Calculations on CuCo₃AlTa (space group R3m, no. 160) with GGA-PBEsol yield a volume of 12.2 Å³ per atom.
Calculations on Ni₅Fe (space group P2/m, no. 10) with r2SCAN meta-GGA yield a volume of 10.7 Å³ per atom.
Calculations on ordered Cd₀.₂₅Zn₀.₇₅Se₀.₁₂₅S₀.₆₂₅Te₀.₂₅ (space group Cm, no. 8) with Stillinger-Weber (force field) yield a volume of 23.6 Å³ per atom.
Calculations on IrTiGe (space group Pnma, no. 62) with HSE12 yield a volume of 15.0 Å³ per atom.
Calculations on ScZr4In (space group Cmmm) with PET-OMat-S (machine-learned potential) yield a volume of 22.9 Å³ per atom.
With GGA-PBEsol, we obtain for CaNi2 (space group P63/mmc) a volume of 14.8 Å³ per atom.
Calculations on WTa₂B₆ (space group R3̄m, no. 166) with DFT-LDA yield a volume of 8.8 Å³ per atom.
Calculations on ordered BaZnSe₁.₅S₀.₅ (space group Pm, no. 6) with GGA-PBEsol yield a volume of 33.1 Å³ per atom.
Calculations on IrPTe (space group P2₁3, no. 198) with GGA-PBEsol yield a volume of 18.2 Å³ per atom.
With r2SCAN meta-GGA, we obtain for RuLiRbF₆ (space group P312, no. 149) a volume of 16.3 Å³ per atom.
With r2SCAN+D3(BJ), we obtain for germanium diarsenide (space group Pbam, no. 55) a volume of 23.8 Å³ per atom.
With r2SCAN meta-GGA, we obtain for Hf3Ta3Zr2V (space group R3) a volume of 19.9 Å³ per atom.
Calculations on ordered FeGa₀.₂Al₀.₈ (space group P4/mmm, no. 123) with GGA-PBEsol yield a volume of 11.5 Å³ per atom.
Calculations on Zn₃AuNi (space group P2₁/m, no. 11) with r2SCAN meta-GGA yield a volume of 13.7 Å³ per atom.
Calculations on In8P3Sb5 (space group Cm) with GGA-PBEsol yield a volume of 31.0 Å³ per atom.
Calculations on Bi₂CdSr₂ (space group Cmc2₁, no. 36) with MACE-MPA-0 (machine-learned potential) yield a volume of 35.3 Å³ per atom.
With SevenNet-l3i5 (machine-learned potential), we obtain for IrF4 (space group Fdd2) a volume of 13.6 Å³ per atom.
Calculations on InAg₂ (space group I4₁/amd, no. 141) with GGA-PBEsol yield a volume of 18.3 Å³ per atom.
With GGA-PBEsol, we obtain for CuNb₃ (space group Pm3̄n, no. 223) a volume of 16.1 Å³ per atom.
Calculations on Zn₂HgSSe₂ (space group P1, no. 1) with r2SCAN meta-GGA yield a volume of 23.6 Å³ per atom.
With r2SCAN meta-GGA, we obtain for Mg4Hf3ZrRh4Ga4 (space group P-43m) a volume of 16.7 Å³ per atom.
Calculations on Mo₄W₂Ta (space group I4mm, no. 107) with EAM (force field) yield a volume of 16.0 Å³ per atom.
With HSE06 hybrid DFT, we obtain for MgS (space group F-43m) a volume of 22.7 Å³ per atom. When MgS (Fm-3m) is measured, the volume is 17.61 Å³/atom (diffraction).
Calculations on MoNa₃O₃F₃ (space group R3, no. 146) with HSE06 hybrid DFT yield a volume of 13.4 Å³ per atom. Experimentally, it has a volume of 13.31 Å³/atom (diffraction).